DFT results

According to MACE-MPA-0 (machine-learned potential), CdSeTeZn (R3m, no. 160) (biaxially strained by -2.4% in the (10$\bar{1}$0) plane) (remark: without LO-TO splitting) has a highest Γ-point phonon frequency of 175 cm⁻¹. According to SevenNet-0 (machine-learned potential), the barium zirconium oxide BaZrO$_{3}$ (I4/mcm, no. 140) (-1.5% strain applied along the [001] axis) (remark: doubtful; without LO-TO splitting) has a highest Γ-point phonon frequency of 793 cm⁻¹. Experiment gives unstrained BaZrO3 (cubic perovskite, Pm-3m) a highest zone-centre phonon of 520 cm⁻¹ (ceramic, IR spectroscopy). At the GGA-PBE level, α-CdO$_{4}$S (remark: without LO-TO splitting) shows a highest Γ-point phonon frequency of 1096 cm⁻¹. According to PET-OMat-S (machine-learned potential), the yttrium aluminum oxide YAlO$_{3}$ (R$\bar{3}$c, no. 167) (-2.4% strain applied along the [0001] axis) (remark: without LO-TO splitting) has a highest Γ-point phonon frequency of 755 cm⁻¹.